When TaMo2B2 [P4/mbm, no. 127] is calculated with LDA, the average DOS within approximately ±0.2 eV of the Fermi level is 0.482 states/eV per atom.
We ran rMS-RPBEl on ZrWCoSi2 [I-4m2, no. 119] ((001)-plane biaxial strain: -1.5%) and found that its net magnetic moment μ is 0.35 Bohr magnetons per atom.
When BeZnHgSe3 [Cm] is calculated with B3LYP, the calculated Eg^dir is 2.112 eV.
We ran vdW-DF-C09 on Fe3Ir [Immm, no. 71] and found that its average DOS within approximately ±0.2 eV of the Fermi level is 0.798 states/eV per atom, its mean Fermi velocity ⟨vF⟩ is 3.392 10⁵ m/s, its spin polarization around the Fermi energy is 4.18 % and its largest single-site spin moment (m_max) is 2.717 μB.
We ran GGA-PBEsol on NbCo3 [I4/mmm, no. 139] and found that its average DOS within approximately ±0.2 eV of the Fermi level is 1.126 states/eV per atom, its mean Fermi velocity ⟨vF⟩ is 2.414 10⁵ m/s, its spin polarization around the Fermi energy is -26.94 %, its largest single-site spin moment (m_max) is 0.864 μB, its magnetocrystalline anisotropy energy (positive for an easy axis) is 0.037 meV per atom and its uniaxial magnetocrystalline anisotropy constant Ku (positive for easy axis) is 0.505 MJ/m³.
In experiments on unstrained Mn3Ge (D0_22, I4/mmm), the saturation moment per atom is 0.23 μB (298 K, composition Mn3.4Ge). We ran WC on Mn3Ge [Pm-3m] (-3% uniaxial strain along [001]) and found that its net magnetic moment μ is 1.25 Bohr magnetons per atom.
When Sc2Nb2O7 [Fd-3m, no. 227] is calculated with AM05+U, the average DOS within approximately ±0.4 eV of the Fermi level is 0.378 states/eV per atom.
When Pt2PdNi3 [P2/m, no. 10] is calculated with GGA-PBEsol, the average DOS within approximately ±0.2 eV of the Fermi level is 1.572 states/eV per atom, the spin polarization around the Fermi energy is -52.56 % and the largest single-site spin moment (m_max) is 0.717 μB.
When Hf4ZrS5Se5 [P3m1] is calculated with SevenNet-0+D3(BJ) (machine-learned potential), the GH is 23.51 GPa, the polycrystalline Young's modulus (Hill) is 59.35 GPa, the single-crystal elastic constant C11 is 114.0 GPa, the single-crystal elastic constant C12 is 34.68 GPa, the single-crystal elastic constant C13 is 16.14 GPa and the single-crystal elastic constant C33 is 49.53 GPa.
When Pt2Ge2TeSe [P21] is calculated with LDA (remark: doubtful: it includes the strain energy of another functional's geometry), the E_f is -0.45 eV per atom.
When Sc4PtNi2Ga [R-3m, no. 166] is calculated with MACE-MPA-0 (machine-learned potential), the E_f is -0.72 eV per atom.
We ran r²SCAN on ordered Sn0.25Ge0.25Si0.5N [I-4, no. 82] and found that its density is 4.969 g cm⁻³, its mean nearest-neighbour (NN) spacing is 1.924 Å, its cell length a is 5.135 Å, its c lattice constant is 7.693 Å and its average Sn-site bond length (4 nearest neighbors) is 2.507 Å.
We ran rev-vdW-DF2 on Si5C3Ge2 [P3m1] and found that its atomic volume is 14.2 A^3/atom.
We ran vdW-DF on Fe2Pd3Ni3 [Pmmm, no. 47] ((001)-plane biaxial strain: -1%) and found that its average DOS within approximately ±0.2 eV of the Fermi level is 0.780 states/eV per atom, its spin polarization around the Fermi energy is -62.70 % and its largest single-site spin moment (m_max) is 3.110 μB.
When a sheet of MoReSe4 is calculated with WC, the average DOS within approximately ±0.2 eV of the Fermi level is 0.429 states/eV per atom.
When MoAsP [Pca21, no. 29] ((001)-plane biaxial strain: -1%) is calculated with r²SCAN, the largest P–ligand distance in the first coordination shell is 2.510 Å and the perpendicular strain ε⊥ along the (001) normal is 0.722 %.
We ran MACE-MPA-0 (machine-learned potential) on In5SnAsP2Te [P1] and found that its atomic volume is 30.7 A^3/atom.
We ran r²SCAN-L on PbSi7C2 [Cm, no. 8] (remark: doubtful: it includes the strain energy of another functional's geometry) and found that its E_f is 0.33 eV per atom.
Experimentally, CClN (Pmmn) has a volume of 21.63 Å³/atom (diffraction). When CClN [Pmmn, no. 59] is calculated with HSE06+D3, the atomic volume is 21.5 A^3/atom.
We ran GGA-PBEsol on CsErCdSe3 [Cmcm, no. 63] and found that its atomic volume is 30.5 A^3/atom.
When CSe2 [Cmce] is calculated with rev-vdW-DF2, the threshold energy for strong absorption (10 per micrometer) is 2.177 eV, the R(589 nm) is 34.80 %, the n at 589 nm is 3.864, the optical constant k at λ = 589 nm is 0.216, the n at 193 nm is 1.497 and the optical constant k at λ = 193 nm is 0.326.
We ran HSE06 on Mo2W5 [R-3m, no. 166] and found that its E_f is 0.00 eV per atom.
When CrO2 (P42/mnm) is measured, the bulk modulus is 235 GPa (powder, high-pressure X-ray diffraction). We ran r²SCAN+D3(BJ) on CrO2 (chromium dioxide) [R3m, no. 160] and found that its bulk elastic modulus is 106 GPa.
When VZnGa [P63/mmc, no. 194] (under an applied pressure of 6 GPa) is calculated with OFR2, the atomic volume is 13.3 A^3/atom.
When RaZn2P2 [P-3m1, no. 164] is calculated with GGA-PBEsol, the atomic volume is 22.2 A^3/atom.
When Ni5Ge [C2/m, no. 12] (same cell size and shape as Pd5Ge) is calculated with GGA-PBEsol, the net magnetic moment μ is 0.23 Bohr magnetons per atom.
We ran HSE06 on Pb2CdSnTe4 [R3m, no. 160] (-1.5% [0001] uniaxial strain) (remark: doubtful: the cell may not be fully relaxed) and found that its calculated VBM–CBM gap is 0.60 eV.
When Ni2CuIn4 [R-3m, no. 166] (same cell size and shape as Ni2AuIn4) is calculated with SevenNet-0 (machine-learned potential), the bulk elastic modulus is 62 GPa.
When ordered Ga0.875Al0.125Te0.375Se0.625 [P3m1, no. 156] ((0001)-plane biaxial strain: +0.75%) is calculated with rev-vdW-DF2 (remark: doubtful: the gap is so narrow that the bands may be inverted), the CBM effective mass is 0.06 m_0.
We ran PET-OMat-S (machine-learned potential) on Ti6MoFe [I4/mmm] and found that its bulk elastic modulus is 123 GPa.
When MgTiNi4 [F-43m] is calculated with SevenNet-l3i5 (machine-learned potential), the lowest zone-centre optic mode frequency (negative when imaginary) is 92.91 cm-1.
When Nb2PtPd3 [Pmm2] (+0.75% biaxial strain in the (100) plane) is calculated with r²SCAN-L, the calculated VBM–CBM gap is 0.00 eV.